Computed values

crystal  symmetry  system  method  remark  calculated bandgap [eV]  experiment
MnAl  Pm-3m  -  PBEsol+U  -  0.00  -
Ga5AlN6  R3  -  HSEsol  -  3.32  -
Ge2BiGaTe5  P3m1, #156  -3% equibiaxial strain in (0001)  hybrid DFT (HSE06)  -  0.00  -
Sn2Si3C4Ge  R3m, #160  at a pressure of 6 GPa  rev-vdW-DF2  -  0.00  -
MoWSe2Te2  P-6m2, #187  -1.2% equibiaxial strain in (0001)  HSE06@PBE  -  1.12  -
SnSi2O6  C222, #21  -  HSE06@PBE  -  4.99  -
NaICl2  R-3m  -  DFT (PBEsol)  -  2.04  -
ordered Sn0.5Ge0.25Si0.25  P3m1, #156  uniaxial [0001] strain of +1%  DFT (PBE)  -  0.00  -
SrTiO3  P4mm  -  DFT (r2SCAN)  -  2.28  SrTiO3 (perovskite, Pm-3m): band gap = 3.27 eV
ordered GaP0.5As0.5  F-43m, #216  -  DFT (PBEsol)  -  0.97  GaP0.5As0.5 (alloy, F-43m): band gap = 2.0 eV (300 K)
NbW  Cmmm, #65  lattice fixed to that of TaNb  optB86b-vdW  -  0.00  -
ceria (CeO2)  -  uniaxial [110] strain of +2%  hybrid DFT (HSE06)  -  3.39  unstrained CeO2 (cubic, Fm-3m): band gap = 3.2 eV
BaSrZrTiO6  Pmm2  -  DFT (PBEsol)  -  2.44  -
MnFe  P4/mmm  +1.6% uniaxial strain along [001]  WC  doubtful  0.00  -
ordered Ga0.75Al0.25Sb  Pmm2, #25  uniaxial [010] strain of -0.75%  HSE06@PBE  -  0.92  -
GeSi5N8  Pm  -1.2% uniaxial strain along [001]  HSE06@PBE  -  5.59  -
SnMgO2  P4mm, #99  -  HSE06@PBE  -  2.43  -
Cd2BaP2  P-3m1, #164  +0.5% equibiaxial strain in (11-20)  DFT (r2SCAN)  -  0.93  unstrained Cd2BaP2 (P-3m1): band gap = 1.51 eV (extrapolated with Varshni's formula, for 0 K, by photoluminescence)
Sn3TeSSe4  Cm, #8  -  hybrid DFT (HSE06)  -  0.95  -
hexagonal BN  -  at a pressure of 1.5 GPa  HSE06@PBE  -  4.64  BN (hexagonal, P63/mmc) at ambient pressure: band gap = 6.0 eV
TiSiO4  Cmmm, #65  uniaxial [100] strain of +2.4%  GW (G₀W₀@PBE)  -  2.72  -
GaP  -  -  GW (G₀W₀@PBE)  -  2.20  band gap = 2.34 eV (zinc blende, 10 K)
TaYO4  I-4m2, #119  -  DFT (PBEsol)  -  2.53  TaYO4 (phase not stated): optical gap = 5.0 eV (luminescence excitation spectrum)
AlAuRu3B7  Pm, #6  -2% equibiaxial strain in (001)  DFT (PBE)  -  0.00  -
SiTe2  I-42d, #122  -  HSE06@PBE  -  1.34  -
Sc2Ge2Te5  P-3m1, #164  uniaxial [0001] strain of -3.6%, laterally clamped  vdW-DF  -  0.53  -
Co5Pd  P-6m2, #187  -1.2% equibiaxial strain in (11-20)  DFT-LDA  -  0.00  -
monoclinic CoGe  -  -1.6% equibiaxial strain in (001)  DFT (PBEsol)  -  0.00  unstrained CoGe (P213): band gap = 0 eV (metallic, no gap)
ordered Ga0.75In0.25N  P3m1, #156  -  DFT (r2SCAN)  -  1.07  Ga0.75In0.25N (alloy, P63mc): band gap = 2.55 eV (film, 105 nm, 295 K, optical transmission)
InPS4  I-4, #82  at a pressure of 2 GPa  HSE06@PBE  -  3.28  InPS4 (I-4) at ambient pressure: band gap = 3.44 eV
8H-ZnS  P63mc  -2% biaxial strain in the (0001) plane  DFT (PBE)  -  2.06  unstrained ZnS (8H, P63mc): band gap = 3.83 eV
PAsO4  Pnma  -2% biaxial strain in the (100) plane  r2SCAN+D3(BJ)  -  5.45  -